With optB88-vdW, we obtain for antiperovskite Y3InC a lowest optical phonon at the zone centre (negative if imaginary) of 96.80 cm⁻¹.
Calculations on wurtzite InSb (-2% biaxial strain in the (0001) plane) with AM05 yield a lowest optical phonon at the zone centre (negative if imaginary) of 30.33 cm⁻¹.
With SevenNet-0+D3(BJ) (machine-learned potential), we obtain for Al2 Ga1 P3 [P3m1] a lowest optical phonon at the zone centre (negative if imaginary) of 73.18 cm⁻¹.
With SevenNet-l3i5 (machine-learned potential), we obtain for Ba2 F3 N3 Rh2 [Fmm2] a lowest optical phonon at the zone centre (negative if imaginary) of -150.0 cm⁻¹.
Calculations on In1 Li3 [Pm-3m] with SevenNet-0 (machine-learned potential) yield a lowest optical phonon at the zone centre (negative if imaginary) of 188.6 cm⁻¹.
Calculations on 1T-HfSe2 [P-3m1] (-4.5% biaxial strain in the (0001) plane) with rev-vdW-DF2 yield a lowest optical phonon at the zone centre (negative if imaginary) of 106.3 cm⁻¹.
With RPBE, we obtain for Br6 Cs2 Hf1 Mg1 [P-3m1] a lowest optical phonon at the zone centre (negative if imaginary) of -68.96 cm⁻¹.
With rigid-ion Morse (force field), we obtain for Ge1 O8 Zr3 [Amm2] a lowest optical phonon at the zone centre (negative if imaginary) of -178.7 cm⁻¹.
With PET-OMAD-S (machine-learned potential), we obtain for hcp Pd [P63/mmc] a lowest optical phonon at the zone centre (negative if imaginary) of 76.04 cm⁻¹.
Calculations on Ag3 As1 Li3 Sb1 [P3m1] with MACE-MPA-0 (machine-learned potential) yield a lowest optical phonon at the zone centre (negative if imaginary) of 31.61 cm⁻¹.
With PBEsol, we obtain for wurtzite ZnSe (+2% biaxial strain in the (0001) plane) a lowest optical phonon at the zone centre (negative if imaginary) of 50.44 cm⁻¹.
Calculations on Al1 Ga2 O6 Sc1 [R3] with PBE yield a lowest optical phonon at the zone centre (negative if imaginary) of 162.4 cm⁻¹.
With PBE, we obtain for alpha-NaAlH4 a lowest optical phonon at the zone centre (negative if imaginary) of 121.9 cm⁻¹, a mean electronic relative permittivity of 3.223, a long-wavelength refractive index (mean over directions) of 1.795 and a birefringence (extraordinary less ordinary index) of 0.042.
Calculations on Heusler VFe2Al (+1% biaxial strain in the (110) plane) with SevenNet-l3i5 (machine-learned potential) yield a lowest optical phonon at the zone centre (negative if imaginary) of 198.0 cm⁻¹.
Calculations on a sheet of SiF4 with PET-OMat-S (machine-learned potential) yield a lowest optical phonon at the zone centre (negative if imaginary) of 147.8 cm⁻¹.
With PBE, we obtain for S2 Sn1 [Fd-3m] (-0.5% biaxial strain in the (001) plane) a lowest optical phonon at the zone centre (negative if imaginary) of 59.38 cm⁻¹.
With PBE, we obtain for antiperovskite Sr3SnO [Pm-3m] (-3% uniaxial strain along [110]) a lowest optical phonon at the zone centre (negative if imaginary) of 65.87 cm⁻¹.
With CHGNet 0.3.0 (machine-learned potential), we obtain for Be2 Pt1 Ru1 [P4/mmm] (at 2 GPa) a lowest optical phonon at the zone centre (negative if imaginary) of 57.86 cm⁻¹.
With PBEsol, we obtain for La3InSi [Pm-3m] a lowest optical phonon at the zone centre (negative if imaginary) of 29.96 cm⁻¹.
Calculations on RhMoAl2 [P4/mmm] with PET-OMat-S (machine-learned potential) yield a lowest optical phonon at the zone centre (negative if imaginary) of 53.23 cm⁻¹.
Calculations on S2 Se2 Sn1 Ti1 [P3m1] (+1% biaxial strain in the (0001) plane) with LDA yield a lowest optical phonon at the zone centre (negative if imaginary) of 31.48 cm⁻¹.
Calculations on Mo1 S4 Zr1 [Cmmm] with PET-OMat-S (machine-learned potential) yield a lowest optical phonon at the zone centre (negative if imaginary) of 47.45 cm⁻¹.
Calculations on orthorhombic NaBF4 (+3.6% shear strain between [010] and [001]) with PBEsol yield a lowest optical phonon at the zone centre (negative if imaginary) of 41.03 cm⁻¹, a mean electronic relative permittivity of 1.781 and a long-wavelength refractive index (mean over directions) of 1.335. Experimentally, unstrained NaBF4 (Cmcm) has a refractive index of 1.3068 (at 589 nm, greatest principal value, optical mineralogy).
Calculations on O3 Si1 Zn1 [Imm2] with SevenNet-l3i5+D3(BJ) (machine-learned potential) yield a lowest optical phonon at the zone centre (negative if imaginary) of 94.29 cm⁻¹.
With vdW-DF-C09, we obtain for B1 In1 N2 [P-6m2] (remark: doubtful: it relaxed to a cell whose proportions differ from the given one's by over 8%) a lowest optical phonon at the zone centre (negative if imaginary) of -644.9 cm⁻¹.
Calculations on 2H-SiGe (+1.6% biaxial strain in the (10-10) plane) with PBE yield a lowest optical phonon at the zone centre (negative if imaginary) of 74.91 cm⁻¹.
With WC, we obtain for CsCu2F3 [Cmcm] a lowest optical phonon at the zone centre (negative if imaginary) of -29.34 cm⁻¹.
Calculations on Cl6 Cs2 Ge1 Pb1 [P4/mmm] with PET-OMat-S (machine-learned potential) yield a lowest optical phonon at the zone centre (negative if imaginary) of -162.5 cm⁻¹.
With TPSS, we obtain for a two-dimensional structure of O2 Ti1 a lowest optical phonon at the zone centre (negative if imaginary) of 218.7 cm⁻¹.
Calculations on fluorite-type MgF2 with PBE+D3 yield a lowest optical phonon at the zone centre (negative if imaginary) of 244.4 cm⁻¹, a mean electronic relative permittivity of 2.096, a long-wavelength refractive index (mean over directions) of 1.448 and a birefringence (extraordinary less ordinary index) of 0.000. When MgF2 (P42/mnm) is measured, the refractive index is 1.38 (approximate) and the size of the birefringence is 0.012 (single crystal, green light, optically positive). When MgF2 (rutile, P42/mnm) is measured, the electronic permittivity is 1.91.
With PBEsol, we obtain for B2 MgTl (+1.5% biaxial strain in the (001) plane) a lowest optical phonon at the zone centre (negative if imaginary) of 142.9 cm⁻¹.
Calculations on K1 Li1 Te2 [P63/mmc] (at 2 GPa) with PBE yield a lowest optical phonon at the zone centre (negative if imaginary) of -40.08 cm⁻¹.